Simulation summary

Crystal	Symmetry	System	Method	Remark	Result	experimental value
SrGa₂ (strontium digallide)	P6/mmm	-	r²SCAN	-	crystallographic density D_x 4.90 g/cm3; signed distance to the hull of all other phases (positive above) -55 meV atom⁻¹; E_coh 3.09 eV atom⁻¹; DOS at the Fermi level 0.38 per eV per atom	-
Ga₂TeSe₂	Cc	-	r²SCAN	-	crystallographic density D_x 5.19 g/cm3; signed distance to the hull of all other phases (positive above) 41 meV atom⁻¹; E_coh 3.18 eV atom⁻¹	-
Y-Ti-Fe compound YTi₂Fe₉	R3̄m	j: 1.15, double counting: fixed, bands: r2scan, kelvin: 600	r2SCAN+DMFT at 600 K with J = 1.15 eV and a fixed double counting	-	relative resistivity variation (assumed scattering rate 1/τ → 0.1/τ) 3 %; S²σ (paramagnetic, DMFT, T = 600 K) 0.0 μW/(cm K²); paramagnetic-state electron thermal conductivity at 600 K from dynamical mean-field theory 11.6 W m-1 K-1	-
Sr₃Ga₃TaSi₂O₁₄ (STGS)	P321	(101̄0)-oriented surface	r²SCAN	-	IP 6.14 eV	-
ordered Sb₂Se₀.₇₅S₂.₂₅	P1̄	-	r²SCAN	-	high-frequency dielectric constant ε_∞ (r2SCAN) 12.04	-
Mn-Co-Ga compound Mn₃Co₄Ga	I4/mmm	(114)-oriented surface	r²SCAN	-	workfunction 4.51 eV	-
Pr-Ag-Au compound Pr₂AgAu	P2₁/m	-	Meep, on r2SCAN	-	wire-grid ER (365 nm) 17.3 dB; transmittance of the wire-grid polarizer at 365 nm 62 %	-
Pd5B	P21/c	(010) surface	r²SCAN	-	workfunction 5.01 eV	-
Na2CuFeO4	P2/m	-	r2SCAN+U with the gap of HSE06, with independent particles	-	film k at 365 nm 1.17; 365 nm refractive index (RI) of the film 2.28	-
InGeS	R3̄m	-	TASK	-	excess of the minimum direct energy gap over E_g (DFT, TASK functional) 0.00 eV	-
Ti-Ta-Mo compound TiTaMo	I4mm	-	r²SCAN	-	E_form -0.07 eV atom⁻¹	-
La₃SiN	Pnma	-	r2SCAN+rVV10	-	E_form -0.99 eV atom⁻¹	-
AlTe	P63/mmc	-	r2SCAN+rVV10	-	crystallographic density D_x 4.09 g/cm3; signed distance to the hull of all other phases (positive above) 2 meV atom⁻¹; E_coh 3.56 eV atom⁻¹	-
langbeinite-type Tl₂Mn₂(SO₄)₃	-	-	PBEsol+DMFT at 600 K with no U on the anions, paramagnetic, at long wavelengths	-	long-wavelength index of refraction from dynamical mean-field theory 1.852	refractive index 1.722 (powder, at 589 nm, grain immersion)
K-Sr-Au compound K₂SrAu₄	R3̄m	-	r2SCAN+rVV10	-	crystallographic density D_x 6.75 g/cm3; signed distance to the hull of all other phases (positive above) 37 meV atom⁻¹; E_coh 3.16 eV atom⁻¹; DOS at the Fermi level 0.32 per eV per atom	-
calcium platinum oxide (CaPt₃O₆)	Cmmm	-	HSE06	-	calculated min. direct gap 1.11 eV	-
Ca-Au-Ga compound Ca₂Au₃Ga₂	Cmcm	-	r²SCAN	-	magnetization M 0.00 μB/atom	-
ε-NiIn	-	-	r2SCAN, quasi-harmonic to first order	-	mean linear thermal expansion coefficient at 300 K from r2SCAN 11.7 ×10⁻⁶ K⁻¹; r²SCAN mean coefficient of linear thermal expansion (CLTE) between 300 and 1000 K 12.3 ×10⁻⁶ K⁻¹; average Grüneisen parameter at 300 K (r2SCAN) 1.72; (∂P/∂T)_V at 300 K (r2SCAN) 4.02 MPa/K	-
Li-Sr-Bi compound LiSrBi	Pnma	(101)-oriented surface	r²SCAN	-	surface energy 0.62 J/m²	-
Ti4Re3Ni	P4/mmm	-	r²SCAN	-	rms Fermi velocity 4.52 10⁵ m/s; plasma frequency for light polarized along a 4.75 eV; plasma frequency along the b axis 4.75 eV; Drude plasma frequency for E ∥ c 4.29 eV	-
CsLiCrO₄ (cesium lithium chromate)	P2₁/c	-	r²SCAN	-	magnetization M 0.00 μB/atom	-
barium indium antimonide (BaIn₂Sb₄)	Pnma	temperature: 300	Boltzmann equation in PBEsol	-	average lattice thermal conductivity at 300 K from the Boltzmann transport equation (PBEsol) 0.90 W m-1 K-1; smallest principal value of the PBEsol BTE lattice thermal conductivity tensor at 300 K 0.60 W m-1 K-1; κ_L,max/κ_L,min at 300 K from the PBEsol phonon BTE 2.20; average fractional linewidth Γ/ω at T = 300 K from the phonon BTE with PBEsol force constants 2.22 %; relative contribution of phonon coherences to the lattice thermal conductivity at 300 K (BTE, PBEsol) 13.86 %	thermal conductivity 1.7 W/(m K) (polycrystal, 298 K, ingot sample, total, approximate)
c-zirconium dioxide	-	-	r2SCAN+rVV10	-	shear modulus of elasticity 117 GPa; Young's modulus of elasticity 306 GPa	Young's modulus 210 GPa (cubic); ZrO2 (monoclinic, P21/c): shear modulus 96.5 GPa
1T-titanium ditelluride	P3̄m1	-	Eliashberg theory (on r2SCAN's linear response, with PBEsol's spin-orbit correction)	relaxed again to a volume 9% larger than its try's	γ (r2SCAN, with SOC correction if any) 3.68 mJ/(mol K²); anisotropic Eliashberg Tc with the r2SCAN functional (incl. SOC correction, if any) 0.0 K; λ 0.30; isotropic Eliashberg T_c (r2SCAN, SOC-corrected where applicable) 0.0 K	-